We ran r²SCAN on half-Heusler MnPtSn [F4̄3m, No. 216] and found that its energy of the cheapest swap of two unlike atoms is 0.80 eV.
When trigonal Na₄Ti₅O₁₂ is calculated with r²SCAN, the volume is 11 Å³/atom. Experimentally, Na4Ti5O12 (P3) has a volume of 11.15 Å³/atom (295 K, diffraction).
When rhombohedral Ni(ClO₄)₂ [R3̄, No. 148] is calculated with r2SCAN+U, the bulk modulus is 13 GPa.
When Gd2Ni2In [Cmmm] is calculated with r²SCAN, the density is 8.76 g/cm³, the energy above competing phases is -22 meV/atom, the cohesive energy is 4.43 eV/atom and the states at Fermi level is 0.60 per eV per atom.
When Li2PbO3 [C2/c] is calculated with r²SCAN (remark: no self-trapped carrier was found), the electron self-trapping energy is 0.00 eV and the self-trapping energy of an electron on a metal or metalloid is 0.00 eV.
We ran HSE on triclinic Bi₂₄PtSb₇S₄₈ [P1, No. 1] and found that its calculated band gap is 1.4 eV.
When orthorhombic Cu₁₁Ga₃(001) [Amm2, No. 38] is calculated with r²SCAN, the surface energy is 1.3 J/m2.
We ran r²SCAN on the (100) surface of ZrRh2Cd [Fm-3m] and found that its surface energy is 2.0 J/m2.
When rhombohedral Pt₁₁ZrS₂₄ [R3̄, No. 148] is calculated with r2SCAN+rVV10, the volume is 19 Å³/atom.
When tetragonal FeCo₅Ga₂(101) [I4/mmm, No. 139] is calculated with r²SCAN, the surface energy is 2.1 J/m2.
We ran r²SCAN on orthorhombic UIr [Cmcm, No. 63] and found that its bulk modulus is 147 GPa.
When monoclinic ordered SiTe₀.₇₅Se₀.₂₅ [P2/c, No. 13] is calculated with r2SCAN+rVV10, the density is 5.01 g/cm³, the energy above competing phases is 384 meV/atom, the cohesive energy is 3.46 eV/atom and the states at Fermi level is 0.05 per eV per atom.
We ran r²SCAN on orthorhombic Eu₂Ge(001) [Pnma, No. 62] (remark: on (001), N next to Eu, H to Eu and Ge) and found that its barrier to splitting adsorbed NH3 in r2SCAN is 0.68 eV, its energy of NH3's fragments side by side in r2SCAN is -1.39 eV and its transition-state energy for splitting NH3 in r2SCAN is -0.021 eV.
When the (110) surface of Pr3Si2S8Br [C2/c] is calculated with r²SCAN, the surface energy is 0.5 J/m2.
When orthorhombic K₂MgTe₂ [Ibam, No. 72] is calculated with r²SCAN, the formation energy is -1.3 eV/atom.
We ran HSE06 with spin-orbit coupling where it matters, averaged at 300 K, over all directions on cubic Cd₃BeSe₄ [P4̄3m, No. 215] and found that its mean hole mass in HSE06 is 1.18 mₑ.
When RbBaPO4 [Pnma] is calculated with HSE, the calculated least direct gap is 6.97 eV.
We ran r²SCAN on orthorhombic Ti₄ON [Cmmm, No. 65] and found that its formation energy is -1.7 eV/atom.
We ran the study of doping limits (r2SCAN+rVV10, against HSE06's band edges) on tetragonal AgInSnSe₄ [I4̄, No. 82] and found that its n-type doping limit below the conduction-band bottom is 0.23 eV and its p-type doping limit above the valence-band top is 0.45 eV.
We ran r2SCAN+rVV10 on hexagonal BaSb₂O(BO₃)₂ [P6₃/m, No. 176] and found that its magnetic moment is 0.0 μB/atom.
We ran HSE06 with spin-orbit coupling on tetragonal CdSb₂ [I4₁22, No. 98] and found that its excess of the least direct gap over the band gap by HSE06 with spin-orbit coupling is 0.29 eV and its narrowing of HSE06's band gap by spin-orbit coupling is 0.09 eV.
When BaAl2Se4 [Cccm] is calculated with PBEsol ΔSCF, scaled to measurement, the estimated energy of Ce³⁺'s lowest 4f-5d absorption is 3.32 eV.
When Pb2MgTeO6 [Fm-3m] is calculated with HSE, the magnetic moment is 0.0 μB/atom.
We ran r2SCAN+rVV10 on trigonal Hf₂NbC₃ [P3̄m1, No. 164] and found that its density is 11.24 g/cm³, its energy above competing phases is 0 meV/atom, its cohesive energy is 8.20 eV/atom and its states at Fermi level is 0.24 per eV per atom.
When orthorhombic TbCu₃Te₃ [Pnnm, No. 58] is calculated with r²SCAN, the formation energy is -0.6 eV/atom.
We ran HSEsol on Cd8GeSi8Sb14O [C2] (no spin) and found that its calculated band gap is 1.0 eV.
We ran r2SCAN0 on Ba3YMg8(PO4)8 [P-3] (remark: the magnetic order is undecided) and found that its largest atomic moment is 0.02 μB and its magnetisation is 0.02 T.
When tetragonal Ti₅SiSb₂(100) [I4/mcm, No. 140] is calculated with r²SCAN (remark: on (100), next to Ti), the barrier to splitting adsorbed H2O in r2SCAN is 0.11 eV, the energy of H2O's fragments side by side in r2SCAN is -3.77 eV and the transition-state energy for splitting H2O in r2SCAN is -1.058 eV.
When ScPtSn [P-62c] is calculated with r2SCAN+rVV10, the density is 10.32 g/cm³, the energy above competing phases is -103 meV/atom, the cohesive energy is 5.70 eV/atom and the states at Fermi level is 0.42 per eV per atom.
When orthorhombic V₃CAs(010) [Cmcm, No. 63] is calculated with GGA-PBEsol, the surface energy is 1.9 J/m2.
When rhombohedral ZrNb₂C₂ [R3̄m, No. 166] is calculated with the RPA on formation and cohesion (on r2SCAN's orbitals) (remark: from hcp Zr), the formation energy by the RPA is -0.76 eV per atom.
When rhombohedral Ta₆MnAl₆ [R3̄m, No. 166] is calculated with r²SCAN, the volume is 16 Å³/atom.